Calculated properties

compound & space group & system & measured & theory & remark & result \\
\hline
ordered W$_{0.5}$Mo$_{0.5}$O$_3$ & Imma & at p = 3 GPa & - & r2SCAN meta-GGA & - & length of lattice vector a 7.461 angstrom; length of lattice vector b 7.461 angstrom; cell length c 7.924 angstrom; mass per unit volume 5.659 g cm⁻³; avg. NN distance r$_{NN}$ 1.809 angstrom; shortest Mo–neighbor distance in the first coordination shell 1.722 angstrom \\
PbCO$_4$ & P4/nbm & - & - & DFT (PBE) & - & formation energy from the elements -0.8 eV per atom \\
Al$_7$N$_4$P$_3$ & R3m & - & - & DFT (PBEsol) & - & formation energy from the elements -0.8 eV per atom \\
In$_2$Hf$_2$O$_7$ & C2/m & +0.75% shear, axes [010] and [100] & - & PET-OMat-S (machine-learned potential) & - & strain-induced change in total energy 0.089 meV per atom; shear stress σ$_s$ 0.252 GPa \\
GaPSe$_4$ & I-4 & ε$_{biax}$ = -3.6% in the (001) plane & - & GLLB-SC & - & reciprocal of the direction-averaged inverse hole effective mass 0.714 m0 \\
RuFe2Pd & P4/mmm & +1.5% biaxial strain in the (100) plane & - & DFT (PBEsol) & not the ground state & N(E) within ~0.2 eV of E$_F$ 1.557 states/eV per atom; spin polarisation near the Fermi level -27.15 %; max. atomic spin moment m$_s$ 2.797 Bohr magnetons; strain-induced change in total energy 1.162 meV per atom; average in-plane normal stress (+ tensile, − compressive) 1.123 GPa \\
alpha-GaAsO4 & P3121 & - & volume = 13.63 Å³/atom (293 K, diffraction) & MACE-MPA-0 (machine-learned potential) & - & V/N 15 Å3/atom \\
TiMoCN & P3m1 & -1% strain applied along the [0001] axis & - & DFT (PBE) & - & mean transverse strain ε$_{trans}$ 0.384 % \\
rock-salt PbTe & - & +1% equibiaxial strain in (001), other strain components zero & unstrained PbTe (rock salt, Fm-3m): band gap = 0.19 eV (4 K, earlier experiment) & PBE0@PBE & - & calculated VBM–CBM gap 1.6 eV \\
ordered Hf$_{0.5}$Zr$_{0.25}$Ti$_{0.25}$O$_2$ & I-42m & ε$_{biax}$ = +2% in the (001) plane & - & MACE-MPA-0 (machine-learned potential) & - & V/N 12 Å3/atom \\
ordered GeS$_{0.5}$Se$_{0.5}$ & R-3m & - & - & PET-OMAD-S (machine-learned potential) & - & formation energy from the elements -0.3 eV per atom \\
GeSe & - & 2D sheet, +1% in-plane biaxial strain & - & DFT (PBEsol) & - & electron affinity 3.5 eV \\
ZnSnO$_3$ & R32 & R32 starting configuration & - & DFT (PBEsol) & doubtful & static dielectric constant κ 15 \\
ordered PdSi$_{0.25}$Ge$_{0.75}$ & Pm & - & - & MACE-MPA-0 (machine-learned potential) & - & V/N 16 Å3/atom \\
InAl2PAs2 & Imm2 & - & - & HSE06@PBE & - & calculated direct band gap 2.038 eV \\
polar orthorhombic ZrO$_2$ & - & ε$_{biax}$ = +0.5% in the (001) plane & - & DFT (PBEsol) & - & lowest zone-centre optic mode frequency (negative when imaginary) 123.1 cm^-1 \\